Simulation summary

Formula  Functional  Computed energy gap [eV]  expt.
clinoenstatite-type magnesium metagermanate  HSE06  4.64  MgGeO3 (Pbca): optical gap 5.68 eV (polycrystal, 295 K, diffuse reflectance)
half-Heusler NbCoGe  r2SCAN  1.34  -